Computed values

formula  space group  system  method  V/N [Å³/atom]  measured
trigonal Ta2Zr4C3  P3m1, No. 156  -  SevenNet-0 (machine-learned potential)  16.1  -
monoclinic Rh3Cu6InSn2  C2/m, No. 12  -  HSE06 hybrid DFT  14.4  -
monoclinic ScZrN2  C2/m, No. 12  -  vdW-DF3-opt2  11.6  -
ScPt2Zn3  P6/mmm  +1% biaxial strain in the (0001) plane  N12  16.2  -
rhombohedral KSnSb  R3m, No. 160  -  PET-OMat-S+D3(BJ) (machine-learned potential)  35.9  KSnSb (P63mc): volume 35.89 Å³/atom (diffraction)
orthorhombic IrNiSi2  Pmm2, No. 25  -  r2SCAN meta-GGA  12.5  -
trigonal TaV2SiC4  P3m1, No. 156  biaxial ε∥ = -2%, (10-10) plane  PET-OMat-S (machine-learned potential)  11.7  -
tetragonal LaAu2Ge2  I4/mmm, No. 139  -  WC  20.6  -
CaPbF6  Fm-3m  at 8 GPa  DFT (PBEsol)  17.9  -
Ag2HgSnSe4  I-42m  -  PET-MAD-S 1.6 (machine-learned potential)  28.2  Ag2HgSnSe4 (Pmn21): volume 27.13 Å³/atom (diffraction)
tetragonal Ta3Sc2Zn  P4/mmm, No. 123  -  vdW-DF3-opt2  18.3  -
trigonal SrIrRhSe6  P312, No. 149  -  AM05  23.2  -